{"formula": "Ba₃Si₂As₄", "sg": "#15", "xc": "HSE06 hybrid DFT", "theoretical maximum bandgap in the neighbourhood of the Fermi energy [eV]": 1.355, "theoretical highest occupied to lowest unoccupied eigenvalue gap [eV]": 1.355}
{"formula": "Li₂O (lithium oxide)", "sg": "#225", "case": "point defect Ge_O, 1 of 16 replaced", "xc": "SCAN", "theoretical maximum bandgap in the neighbourhood of the Fermi energy [eV]": 2.020, "theoretical highest occupied to lowest unoccupied eigenvalue gap [eV]": 0.000, "experiment": "undoped Li2O (Fm-3m): band gap = 8.0 eV"}
{"formula": "Pb₃Cd₃S₄Se₂", "sg": "#8", "case": "neutral point defect V_Cd (next to 4 S), supercell size: 36 atoms", "xc": "HSE06 hybrid DFT", "theoretical maximum bandgap in the neighbourhood of the Fermi energy [eV]": 1.106, "theoretical highest occupied to lowest unoccupied eigenvalue gap [eV]": 0.976}
{"formula": "zircon-type ZrSiO₄", "case": "point defect Rh_Si, 1 of 6 replaced", "xc": "DFT (PBEsol)", "theoretical maximum bandgap in the neighbourhood of the Fermi energy [eV]": 1.186, "theoretical highest occupied to lowest unoccupied eigenvalue gap [eV]": 0.564, "experiment": "undoped ZrSiO4 (body-centred tetragonal, I41/amd): band gap = 6.5 eV (approximate experimental value)"}
{"formula": "Cu₂ZnSiS₄ (copper zinc silicon sulfide)", "sg": "#31", "case": "point defect I_S (site 1 of 3), 6.25% I doping", "xc": "r2SCAN meta-GGA", "theoretical maximum bandgap in the neighbourhood of the Fermi energy [eV]": 0.921, "theoretical highest occupied to lowest unoccupied eigenvalue gap [eV]": 0.423, "experiment": "undoped Cu2ZnSiS4 (orthorhombic, wurtzite-derived, Pmn21): band gap = 3.04 eV"}
{"formula": "SrO₂ (strontium peroxide)", "sg": "#63", "case": "point defect La_Sr, 1 of 12 replaced", "xc": "HSE06 hybrid DFT", "theoretical maximum bandgap in the neighbourhood of the Fermi energy [eV]": 3.111, "theoretical highest occupied to lowest unoccupied eigenvalue gap [eV]": 3.111, "total magnetization of the cell [μB]": 1, "max. atomic spin moment ms [μB]": 0.502}
{"formula": "Lu2GeSiO7", "sg": "Cm", "case": "neutral O vacancy (site 1 of 5), 33-atom cell", "xc": "DFT (PBEsol)", "theoretical maximum bandgap in the neighbourhood of the Fermi energy [eV]": 3.682, "theoretical highest occupied to lowest unoccupied eigenvalue gap [eV]": 3.682}
{"formula": "Cs₅CuAs₂", "sg": "#166", "case": "point defect Ba_Cs (14-fold site), 1 of 20 replaced", "xc": "r²SCAN+D3(BJ)", "theoretical maximum bandgap in the neighbourhood of the Fermi energy [eV]": 0.370, "theoretical highest occupied to lowest unoccupied eigenvalue gap [eV]": 0.249}
{"formula": "Ga₂Te₅ (digallium pentatelluride)", "sg": "#87", "xc": "HSEsol", "theoretical maximum bandgap in the neighbourhood of the Fermi energy [eV]": 1.568, "theoretical highest occupied to lowest unoccupied eigenvalue gap [eV]": 1.568, "experiment": "Ga2Te5 (I4/m): smallest direct gap = 1.36 eV (film, optical absorption corrected for scattering)"}
{"formula": "α-lithium nitridovanadate", "case": "neutral antisite vanadium on the Li sublattice (next to 4 Li, 4 N and 2 V), supercell size: 48 atoms", "xc": "M08-SO", "remark": "doubtful", "theoretical maximum bandgap in the neighbourhood of the Fermi energy [eV]": 4.929}
{"formula": "Sn4S3Se4Te", "sg": "Pm", "case": "neutral S-on-Se antisite (site 2 of 4), 24-atom cell", "xc": "PBEsol0", "theoretical maximum bandgap in the neighbourhood of the Fermi energy [eV]": 0.912, "theoretical highest occupied to lowest unoccupied eigenvalue gap [eV]": 0.912}
{"formula": "Cd3S2Te", "sg": "Fdd2", "case": "Bi substituting for Te, 1 in 4", "xc": "HSE06 hybrid DFT", "remark": "doubtful: a hybrid seldom loses a moment, so this one has probably kept a false state from its start", "theoretical maximum bandgap in the neighbourhood of the Fermi energy [eV]": 0.496, "theoretical highest occupied to lowest unoccupied eigenvalue gap [eV]": 0.000, "total magnetization of the cell [μB]": 0.000, "max. atomic spin moment ms [μB]": 0.000}
{"formula": "chalcopyrite ZnGeSb₂", "xc": "HSE06 hybrid DFT", "theoretical maximum bandgap in the neighbourhood of the Fermi energy [eV]": 0.486, "theoretical highest occupied to lowest unoccupied eigenvalue gap [eV]": 0.486}
{"formula": "CaWO₄ (calcium tungstate)", "sg": "#88", "case": "point defect Sc_W, 1 of 8 replaced", "xc": "HISS", "theoretical maximum bandgap in the neighbourhood of the Fermi energy [eV]": 2.844, "theoretical highest occupied to lowest unoccupied eigenvalue gap [eV]": 1.297, "total magnetization of the cell [μB]": 3, "max. atomic spin moment ms [μB]": 0.676}
{"formula": "Cu₂InBS₄", "sg": "#82", "case": "point defect Sb_S, 1 of 20 replaced", "xc": "PBEsol+D3(BJ)", "theoretical maximum bandgap in the neighbourhood of the Fermi energy [eV]": 0.626, "theoretical highest occupied to lowest unoccupied eigenvalue gap [eV]": 0.000}
{"formula": "Zn2CrAl3O8", "sg": "R-3m", "xc": "HSE06 hybrid DFT", "theoretical maximum bandgap in the neighbourhood of the Fermi energy [eV]": 5.188, "theoretical highest occupied to lowest unoccupied eigenvalue gap [eV]": 5.188, "max. atomic spin moment ms [μB]": 2.618}